[r2SCAN] Pd2Sr2SiP (P-6m2): formation enthalpy = -0.9 eV atom⁻¹
[HSE06] Mg2CaSb2 (P-3m1): calculated bandgap = 1.3 eV
[r²SCAN+rVV10] IrZr3 (I-42m) (remark: the magnetic order is undecided): max. atomic moment = 0.12 Bohr magnetons, net magnetization = 0.03 T, magnitude of the spin polarization at the Fermi level = 9 %, energy of the lowest non-ferromagnetic order relative to the ferromagnetic state = 4 meV per magnetic atom
[r2SCAN] Pa2CaN4 (Fd-3m) (remark: without LO-TO splitting): highest Γ-point phonon frequency = 610 cm^-1
[r2SCAN] KOCN (R3m): atomic volume = 20 A^3/atom
[r²SCAN+D4] BN (Amm2): calculated bandgap = 1.2 eV; vs experiment: BN (h-BN, P63/mmc): band gap 5.97 eV (approximate)
[HSE06] Ge(SeO3)2 (Pa-3): calculated bandgap = 5.8 eV; vs experiment: Ge(SeO3)2 (P21/c): band gap 5.27 eV (powder, optical diffuse reflectance)
[r2SCAN] YRhSi2 (Immm): formation enthalpy = -1.0 eV atom⁻¹
[PBEsol, harmonic] CoPtO2 (R-3m), element: Pt: PBEsol frequency of the lowest zone-center optical mode (imaginary given as negative) = 162 cm^-1, highest zone-centre vibrational frequency in PBEsol neglecting LO–TO splitting = 709 cm^-1, lowest cell-doubling zone-boundary phonon frequency from PBEsol (imaginary frequencies given as negative) = 85 cm^-1, most negative phonon frequency (PBEsol, 0 if no imaginary modes) = 0 cm^-1, PBEsol highest phonon frequency ω_max = 712 cm^-1, ⟨ωph⟩ from PBEsol = 415 cm^-1; vs experiment: highest zone-centre phonon 728 cm⁻¹ (delafossite, A1g, highest of Raman-active modes only, Raman scattering)
[r2SCAN] Ti3NaN4 (C2/m): shear modulus = 168 GPa, modulus of elasticity = 399 GPa
[HSE06] TiZrSr2O6 (P2_1/c): calculated bandgap = 4.3 eV
[r²SCAN+rVV10, averaged at 300 K] Y2O2Te (I4/mmm): direction-averaged hole mass = 0.46 mₑ
[r2SCAN] TlInPb2 (R-3m): formation enthalpy = 0.0 eV atom⁻¹
[r²SCAN+rVV10] BiSbTeS2 (R3m): min. optical phonon freq. (Γ point) = 40 cm^-1, top of the phonon spectrum at Γ with the LO–TO correction applied = 249 cm^-1, average polar-mode frequency ⟨ω⟩ = 95 cm^-1
[r2SCAN] CaMgTe2O6 (P2_1/c): atomic volume = 14 A^3/atom
[rev-vdW-DF2] MgBi2I2 (R-3m): atomic volume = 37 A^3/atom